Within PBE, GeTi2VO8 (Cmm2) is found to have a formation energy of -2.48 eV per atom.

rhombohedral NbBiNa₂O₆ (R3) was studied in LDA, where its hole mass (harmonic mean over directions) equals 3.469 m_e.

Mg2HgZnO4 (P4mm) was studied in PBEsol, where its volume equals 11.3 Å³ per atom.

Ga5BAs6 (Pmm2) was studied in PET-OMAD-S (machine-learned potential), where its formation energy equals -0.20 eV per atom.

L10 GaTi was studied in LDA (remark: without LO-TO splitting), where its highest zone-center phonon equals 281 cm⁻¹.

Within PBEsol, hexagonal ReBC (P6₃mc) is found to have a density of states within about 0.2 eV of the Fermi level of 0.242 states/eV per atom.

Within MACE-MPA-0 (machine-learned potential), rhombohedral CuHP₂O₆ (R32) (remark: without LO-TO splitting) is found to have a highest zone-center phonon of 1222 cm⁻¹.

Hf2ZrSe6 (P-3m1) was studied in HSE06, where its calculated band gap equals 0.76 eV.

rhombohedral NiAl (nickel monoaluminide) (R3̄m) (+1.6% uniaxial strain along [1-100]) was studied in LAK, where its density of states within about 0.2 eV of the Fermi level equals 0.377 states/eV per atom and its mean Fermi velocity equals 6.607 10⁵ m/s.

Within LDA, tetragonal PbCaF₄ (P4/mmm) is found to have a formation energy of -3.33 eV per atom.

orthorhombic Pt₈Ge₃Si (Pmm2) was studied in PBEsol, where its formation energy equals -0.30 eV per atom.

rhombohedral GaZnYO₄ (R3m) was studied in PBE, where its elastic constant C13 equals 117.6 GPa, its elastic constant C33 equals 210.6 GPa, its elastic constant C44 equals 64.26 GPa, its Poisson's ratio (Hill average) equals 0.327, its longitudinal speed of sound in a polycrystal equals 6.462 km/s and its transverse speed of sound in a polycrystal equals 3.274 km/s.

Within PBE, monoclinic In₃Y₂BP₆ (Cm) is found to have an electron effective mass of 0.32 electron masses.

Within optB88-vdW, CdI2-type hafnium(IV) selenide (+3% biaxial strain in the (0001) plane, other dimensions held) (remark: without LO-TO splitting) is found to have a highest zone-center phonon of 196 cm⁻¹.

Within PBEsol, orthorhombic Ga₂Zn₃Pt₃ (Pmm2) is found to have a density of 13.18 g/cm³, a mean distance to the nearest neighbour of 2.635 Å, a lattice constant a of 4.130 Å, a lattice constant b of 5.609 Å, a lattice constant c of 5.007 Å and a mean distance from the Zn site to its 12 nearest neighbours of 2.744 Å.

Experimentally, unstrained ZnCdSe2 (alloy, F-43m) has a band gap of 2.1 eV (experimental value quoted from Adachi's 2009 compilation). Within WC, trigonal ZnCdSe₂ (P3m1) (-0.5% biaxial strain in the (0001) plane) is found to have a calculated smallest direct gap of 0.765 eV.

In (Fm-3m) was studied in PET-OMat-S (machine-learned potential), where its energy relative to the bcc structure equals -11.21 meV/atom.

Measurements on In0.25Ga0.75N (alloy, wurtzite, P63mc) find a band gap of 2.71 eV (film, spectroscopic ellipsometry). orthorhombic InGa₃N₄ (Cmmm) was studied in PW91 (remark: doubtful: the gap is so narrow that the bands may be crossed or inverted), where its calculated smallest direct gap equals 0.165 eV.

Within PBEsol, orthorhombic SnPb (F222) is found to have a lattice constant a of 3.205 Å, a lattice constant b of 8.451 Å, a lattice constant c of 42.99 Å, a density of 9.296 g/cm³, a mean distance to the nearest neighbour of 3.093 Å and a shortest distance from Pb to its first shell of neighbours of 3.100 Å.

In experiments on As (R-3m), the Young's modulus is 75.8 GPa. Within r2SCAN, cubic As (arsenic) (Pm3̄m) (remark: doubtful) is found to have a mean Fermi velocity of 17.24 10⁵ m/s, a shear modulus (Hill average) of 47.04 GPa, a Young's modulus (Hill average) of 120.3 GPa, an elastic constant C11 of 209.7 GPa, an elastic constant C12 of 30.67 GPa and an elastic constant C44 of 29.66 GPa.

rock-salt HfC (Fm-3m) (at 15 GPa) was studied in PBEsol, where its density of states within about 0.2 eV of the Fermi level equals 0.142 states/eV per atom, its Drude plasma energy (mean over directions) equals 3.534 eV and its resistivity times mean free path, ρλ (mean over directions) equals 27.91 10⁻¹⁶ Ω m².

Within PBE, tetragonal NiSr₂TeO₆ (P4/mbm) is found to have a magnetic moment of 0.05 μB per atom.

Within HSE06@PBE, orthorhombic AsCl₃ (butter of arsenic) (P2₁2₁2₁) is found to have a calculated band gap of 4.90 eV.

hexagonal Mn₂Rb₃F₉ (P6₃/mmc) was studied in PBE+U, where its formation energy equals -2.88 eV per atom.